Computed values

Formula  Space group  Case  Method  Remark  Result  measured
orthorhombic NiCoPdV  Pmmm, no. 47  -  MACE-MPA-0 (machine-learned potential)  -  formation energy -0.12 eV/atom  -
C7H5Br2NO2  P-1  -2% uniaxial strain along [001]  r2SCAN+D3(BJ)  -  lattice constant a 4.369 Å; lattice constant b 8.681 Å; lattice constant c 11.46 Å; density 2.402 g/cm³; mean distance to the nearest neighbour 1.238 Å; shortest distance from H to its first shell of neighbours 0.978 Å  C7H5Br2NO2 (P-1): a = 4.259, b = 8.674, c = 12.083 Å (single crystal, 293 K, single-crystal X-ray diffraction, on the paper's own axes)
orthorhombic MgCs2Si  Cmcm, no. 63  -  PBEsol+D3(BJ)  doubtful: the gap is so narrow that the bands may be inverted  electron effective mass 0.14 m_e  -
AuCu2Sn4  R-3m  -  PET-OMat-S (machine-learned potential)  -  elastic constant C44 23.34 GPa; Poisson's ratio (Hill average) 0.365; longitudinal speed of sound in a polycrystal 3.336 km/s; transverse speed of sound in a polycrystal 1.536 km/s; elastic Debye temperature 184.0 K  -
rhombohedral AlCu5Co2  R-3m, no. 166  -1.5% [0001] uniaxial strain  GGA-PBEsol  -  lattice constant a 2.548 Å; lattice constant c 48.74 Å; density 8.413 g/cm³; mean distance to the nearest neighbour 2.495 Å; shortest distance from Cu to its first shell of neighbours 2.479 Å; longest distance from Cu to its first shell of neighbours 2.552 Å  -
cubic GaSb  Fm-3m, no. 225  -  SG4  -  volume 22.8 Å³/atom  -
hexagonal GaV2C  P63/mmc, no. 194  +2.4% equibiaxial strain in (10-10)  HSE  -  volume 12.0 Å³/atom  -
BaSrTl4O4  P2/m  -  revM06  -  theoretical smallest direct gap 3.878 eV  -
monoclinic CdSiO3  P21/c, no. 14  +2% axial strain along [010] at fixed cross-section  HSE  -  theoretical band gap 4.34 eV  unstrained CdSiO3 (P21/c): band gap = 5.1 eV (powder, 10 K, synchrotron UV-VUV luminescence excitation edge)
orthorhombic CdCa  Pnma, no. 62  -  r²SCAN  -  density 4.247 g/cm³; mean distance to the nearest neighbour 3.133 Å; lattice constant a 7.657 Å; lattice constant b 4.914 Å; lattice constant c 6.338 Å; mean distance from the Cd site to its 2 nearest neighbours 3.023 Å  -
Sr3Cu2Zn2As4  P-3m1  -1.2% biaxial strain in the (0001) plane  r²SCAN  -  volume 22.0 Å³/atom  -
cubic AlMn4W  F-43m, no. 216  -  MACE-MPA-0 (machine-learned potential)  -  longitudinal speed of sound in a polycrystal 5.843 km/s; transverse speed of sound in a polycrystal 2.901 km/s; elastic Debye temperature 420.4 K  -
tetragonal Al4IrRh3  P4/mmm, no. 123  +2% equibiaxial strain in (110)  TM  -  density of states within about 0.2 eV of the Fermi level 0.324 states/eV per atom  -
trigonal Hg2Pd4Mg3  P-3m1, no. 164  -  LDA  -  theoretical band gap 0.00 eV  -
rhombohedral PbSb3  R-3m, no. 166  -  r²SCAN  -  volume 32.6 Å³/atom  -
Ni3P  I-4  +2.4% uniaxial strain along [001]  r²SCAN  -  mean transverse strain -0.880 %  -